Formula & Space group & Case & Method & Remark & V/N [Å³/atom] & measured \\
\hline
Mo4CuGa & I422 & - & PET-OMat-S (machine-learned potential) & - & 15.2 & - \\
AuHg2GaS4 & I-42m & - & HSE06 & - & 23.5 & - \\
intermetallic In$_{2}$Bi & P6$_{3}$/mmc, no. 194 & - & MACE-MPA-0 (machine-learned potential) & - & 29.7 & - \\
Ca$_{4}$Se$_{2}$BrCl$_{3}$ & Cm, no. 8 & - & r2SCAN & - & 28.6 & - \\
CsRbSbF$_{5}$ & Amm2, no. 38 & biaxially strained by +1.6% in the (100) plane & PBEsol & - & 20.7 & - \\
Sn$_{2}$SbAs$_{5}$ & Fmm2, no. 42 & - & r2SCAN & - & 24.3 & - \\
SnGe3Si8 & P3m1 & - & GFN1-xTB (tight binding) & - & 23.3 & - \\
intermetallic Ta$_{2}$CoAl$_{3}$ & R-3m, no. 166 & uniaxial [11-20] strain of +0.5% & r2SCAN+rVV10 & - & 14.5 & - \\
ScAlN$_{2}$ (scandium aluminum nitride) & P3m1, no. 156 & uniaxial [11-20] strain of -2.25% & r2SCAN & - & 12.3 & - \\
YHf$_{2}$N$_{3}$ (yttrium hafnium nitride) & P-3m1, no. 164 & uniaxial [0001] strain of +1% & HSE06 & - & 12.4 & - \\
NiSn & P63/mmc & -0.75% uniaxial strain along [0001] & PBEsol & - & 16.7 & unstrained NiSn (P63/mmc): volume = 18.18 Å³/atom (diffraction) \\
intermetallic TaPtAl & F-43m, no. 216 & - & PET-OMat-S (machine-learned potential) & - & 18.6 & - \\
Sn3SeTeS & C2, #5 & - & HISS & doubtful: the cells may differ in a second way, such as a distortion that only some of them made, so their differences needn't come from the stated change & 28.6 & - \\
MgHg4STe4 & I-4m2 & at 4.5 GPa & HSE06 & - & 30.3 & - \\
Hg$_{3}$Se$_{2}$Te & P3m1, no. 156 & - & r2SCAN & - & 31.5 & - \\
VNi2 & Cmcm & - & r2SCAN & - & 11.2 & VNi2 (Immm): volume = 11.57 Å³/atom (diffraction) \\